Within r²SCAN, Cs$_{2}$Cu$_{2}$TiSe$_{4}$ (space group P4$_{2}$/mcm) (at 2 GPa) (remark: doubtful) is found to have a direction-averaged hole mass m$_{h}$ (harmonic mean) of 1.710 m_0.

Within PBE+D3, MgCu$_{2}$ (space group I4/mmm) (remark: doubtful: it includes the strain energy of another functional's geometry) is found to have an E$_{form}$ of -0.04 eV/atom. Experimentally, MgCu2 (Fd-3m) has a formation enthalpy of -33.55 kJ/mol, or -0.1159 eV/atom (298 K).

Within SCAN, LiZr$_{2}$NiIn (space group Cmmm) (remark: doubtful: it includes the strain energy of another functional's geometry) is found to have an E$_{form}$ of -0.30 eV/atom.

Within rev-vdW-DF2, CuBr$_{2}$ (space group P-3m1) is found to have a crystallographic density D$_{x}$ of 5.323 g cm⁻³, an average nearest-neighbour interatomic distance of 2.579 Å, a lattice parameter a of 3.699 Å, a lattice constant c of 5.880 Å and a mean bond length between the Cu site and its 6 nearest neighbours of 2.579 Å. In experiments on CuBr2 (C2/m), the density is 4.8 g/cm³.

Within PBEsol, orthorhombic WSnO$_{4}$ ((100)-plane biaxial strain: -1%) is found to have a lattice parameter a of 5.613 Å, a unit cell dimension b of 11.63 Å, a lattice constant c of 4.931 Å, a crystallographic density D$_{x}$ of 7.565 g cm⁻³, an average nearest-neighbour interatomic distance of 1.908 Å and a smallest first-neighbour distance of tin of 2.182 Å. Experimentally, WSnO4 (Pnna) has a = 5.627, b = 11.649, c = 4.997 Å (diffraction, on the paper's own axes).

Within PBE, SrTiO$_{3}$ (space group Amm2) is found to have a volume per atom of 12.3 A^3/atom. In the lab, SrTiO3 (Pm-3m) shows a volume of 11.91 Å³/atom (diffraction).

Within revPBE, Li$_{4}$AsH (space group I4$_{1}$/a) (-0.75% uniaxial deformation along [001]) is found to have a volume per atom of 15.7 A^3/atom.

HfTiO$_{4}$ (space group Pc) was studied in PBE, where its lattice parameter a equals 4.885 Å, its unit cell dimension b equals 5.377 Å, its lattice constant c equals 5.044 Å, its crystallographic density D$_{x}$ equals 7.306 g cm⁻³, its average nearest-neighbour interatomic distance equals 1.935 Å and its angle between the a and c axes of the conventional cell equals 94.90 deg. In the lab, HfTiO4 (Pbcn) shows a density of 7.21 g/cm³.